Fe4Nb (I4/mmm) by GGA-PBEsol → density of states within about 0.2 eV of the Fermi level 0.740 states/eV per atom, spin polarisation near the Fermi level 27.31 %, shear modulus (Hill average) 73.14 GPa, Young's modulus (Hill average) 196.6 GPa, elastic constant C11 269.7 GPa, elastic constant C12 164.9 GPa
Ni2CaP2 (I4/mmm) by PET-OMAD-S (machine-learned potential) (remark: without LO-TO splitting) → highest zone-center phonon frequency 372 cm⁻¹
Al3B2P3As2 (R3m) by HSE → theoretical band gap 1.18 eV
Sn2PtFeNb2 (I-42d), -1.5% biaxial strain in the (100) plane by r²SCAN → volume 18.6 Å³ per atom
Li10N3Br (P-6m2), -1% biaxial strain in the (0001) plane by HSE → lattice constant a 7.260 Å, lattice constant c 3.844 Å, density 1.811 g/cm³, mean distance to the nearest neighbour 2.020 Å, shortest distance from Br to its first shell of neighbours 2.851 Å, longest distance from Br to its first shell of neighbours 2.851 Å [expt.: unstrained Li10N3Br (P-6m2): a = 7.416, c = 3.865 Å (powder X-ray diffraction)]
AlScCO (P63mc), -0.8% uniaxial strain along [1-100] by PET-MAD-S 1.6 (machine-learned potential) → energy relative to the unstrained cell 0.644 meV/atom, uniaxial stress, positive in tension -2.323 GPa
Cu, +2% uniaxial strain along [001] by AM05 → resistivity times mean free path, ρλ (in the basal plane) 6.559 10⁻¹⁶ Ω m², resistivity times mean free path, ρλ (along c) 6.483 10⁻¹⁶ Ω m², energy relative to the unstrained cell 0.963 meV/atom, uniaxial stress, positive in tension 1.657 GPa
LaCsTe2 (R3m) by GGA-PBEsol (remark: without LO-TO splitting) → highest zone-center phonon frequency 141 cm⁻¹
AuSrF5 (P-1) by GGA-PBEsol → theoretical band gap 2.16 eV
SrPdRuGe2 (I-4m2) by GGA-PBEsol → elastic constant C33 119.8 GPa, elastic constant C44 62.75 GPa, Drude plasma energy (mean over directions) 3.834 eV, Drude plasma energy (in the basal plane) 3.470 eV, Drude plasma energy (along c) 4.473 eV, resistivity times mean free path, ρλ (mean over directions) 19.57 10⁻¹⁶ Ω m²
In4BiCu (P4/mmm) by r²SCAN → lattice constant a 4.498 Å, lattice constant c 7.812 Å, density 7.689 g/cm³, mean distance to the nearest neighbour 2.831 Å, mean distance from Cu to its 8 nearest neighbours 2.751 Å
AlPdCaSi2 (I-4m2) by GGA-PBEsol → density of states within about 0.2 eV of the Fermi level 0.219 states/eV per atom, shear modulus (Hill average) 56.66 GPa, Young's modulus (Hill average) 143.4 GPa, elastic constant C11 166.6 GPa, elastic constant C12 51.65 GPa, elastic constant C13 68.67 GPa